DFT results

| crystal | space group | case | theory | remark | result | measured |
|---|---|---|---|---|---|---|
| FeAg3 | #221 | - | PET-OMat-S (machine-learned potential) | not the ground state | lowest ω_opt(Γ) (< 0 if imaginary) 99.35 cm-1 | - |
| CuSnO2 | #129 | - | LDA | - | mean atomic volume 13.4 Å3/atom | - |
| TiWCo4 | F-43m | - | EAM (force field) | - | Hill-averaged shear modulus G_H 75.80 GPa; polycrystalline Young's modulus (Hill) 201.2 GPa; C11 273.3 GPa; C12 154.1 GPa; C44 89.05 GPa; Voigt-Reuss-Hill Poisson ratio ν_VRH 0.327 | - |
| InY3Al2N6 | #156 | - | SevenNet-0 (machine-learned potential) | - | C44 35.75 GPa; Voigt-Reuss-Hill Poisson ratio ν_VRH 0.364; longitudinal wave speed c_L in a polycrystal 6.108 km s⁻¹; transverse elastic wave velocity in the polycrystal 2.823 km s⁻¹; Debye temperature Θ_D from the average sound velocity 377.9 K | - |
| Ni6GaAl | #123 | +1.5% biaxial strain in the (001) plane | PET-OMat-S (machine-learned potential) | - | mean atomic volume 11.4 Å3/atom | - |
| WMoTe4 | - | 2D slab, +1% uniaxial strain along a shortest lattice vector | MACE-MPA-0 (machine-learned potential) | - | strain energy per atom 0.640 meV atom⁻¹; 2D uniaxial stress σ (positive in tension) 0.551 N/m | - |
| Zn2SbBr | #166 | - | r²SCAN | - | DOS within ~0.2 eV of E_F 0.238 states/eV per atom; ⟨v_F⟩ 8.193 10⁵ m/s | - |
| YGa4AlN6 | #8 | - | HSE06@PBE | - | calculated smallest valence-to-conduction band gap at the same k-point 3.296 eV | - |
| Lu4Co7Ni3Ga4 | #166 | - | GGA-PBE | - | ΔE_f -0.42 eV atom⁻¹ | - |
| NiAl (nickel monoaluminide) | #166 | started as C2/m | r²SCAN | - | mean atomic volume 12.2 Å3/atom | NiAl (Pm-3m): volume = 11.96 Å³/atom (diffraction) |
| MnSe2 (manganese diselenide) | #205 | - | GGA-PBEsol | - | ΔE_f -0.36 eV atom⁻¹ | - |
| RbLaS2 | #166 | +1% biaxial strain in the (0001) plane | GGA-PBEsol | - | calculated smallest valence-to-conduction band gap at the same k-point 2.829 eV | - |